Computed values

Formula & Space group & Case & Functional & Remark & Result & observed \\
\hline
CrCo7 & P4/mmm & +1.5% biaxial strain in the (001) plane & DFT (PBEsol) & doubtful & volume 10.5 Å³/atom & - \\
Cu3CoPtNi & P4mm & - & EAM (force field) & doubtful: it relaxed to a cell whose proportions differ from the given one's by over 8% & bulk modulus 156 GPa & - \\
trigonal Na$_2$ThP$_2$ & P-3m1, No. 164 & - & hybrid DFT (HSE06) & - & calculated band gap 1.97 eV & - \\
rhombohedral GeBi$_2$Te$_4$ & R-3m, No. 166 & -1.2% [11-20] uniaxial strain & DFT (LDA) & - & hole mass (harmonic mean over directions) 0.054 m_e; energy relative to the unstrained cell 0.921 meV/atom; uniaxial stress, positive in tension -0.784 GPa & - \\
orthorhombic lutetium monogermanide & Cmcm, No. 63 & at the lattice parameters of YGe & DFT (PBEsol) & - & transverse speed of sound in a polycrystal 2.220 km/s; elastic Debye temperature 260.7 K & - \\
hexagonal Sc$_4$ZnC$_2$Pb & P-6m2, No. 187 & - & DFT (PBEsol) & - & formation energy -0.52 eV/atom & - \\
monoclinic lithium orthovanadate & P2/c, No. 13 & -3% [010] uniaxial strain & hybrid DFT (HSE06) & - & calculated band gap 3.75 eV & unstrained Li3VO4 (Pmn21): optical gap = 3.87 eV (single crystal, UV-visible transmission edge) \\
6R-tantalum diselenide & - & - & DFT (LDA) & - & volume 20.3 Å³/atom & TaSe2 (P63/mmc): volume = 21.58 Å³/atom (diffraction) \\
orthorhombic Ba$_2$MgBi$_2$ & Cmc2$_1$, No. 36 & - & DFT (PBEsol) & - & formation energy -0.85 eV/atom & - \\
Ca3SiO5 & I4/mcm & - & DFT (r2SCAN) & - & bulk modulus 108 GPa & - \\
tetragonal HfZrN$_2$O & I4mm, No. 107 & - & DFT (LDA) & doubtful & hole mass (harmonic mean over directions) 0.583 m_e & - \\
trigonal NaLi$_2$AcP$_2$ & P-3m1, No. 164 & -0.8% [0001] uniaxial strain & DFT (PBEsol) & - & median energy of the optical transitions 3.516 eV; energy relative to the unstrained cell 0.387 meV/atom; uniaxial stress, positive in tension -0.709 GPa & - \\
BaGa2Se4 & Cccm & +2.25% biaxial strain in the (010) plane & hybrid DFT (HSE06) & - & calculated smallest direct gap 3.082 eV & - \\
wurtzite cadmium oxide & - & wurtzite starting geometry & DFT (r2SCAN) & - & bulk modulus 101 GPa & CdO (Fm-3m): bulk modulus = 140 GPa \\
tetragonal TiCo$_4$Al$_3$ & I4/mmm, No. 139 & - & SevenNet-l3i5 (machine-learned potential) & - & elastic constant C44 91.05 GPa; Poisson's ratio (Hill average) 0.320; longitudinal speed of sound in a polycrystal 6.359 km/s; transverse speed of sound in a polycrystal 3.274 km/s; elastic Debye temperature 476.4 K & - \\
cubic Cs$_2$LiGaF$_6$ & Fm-3m, No. 225 & - & PET-MAD-S 1.6 (machine-learned potential) & doubtful: the cell is unstable against strain in DFT & elastic constant C11 32.83 GPa; elastic constant C12 49.14 GPa; elastic constant C44 35.68 GPa & - \\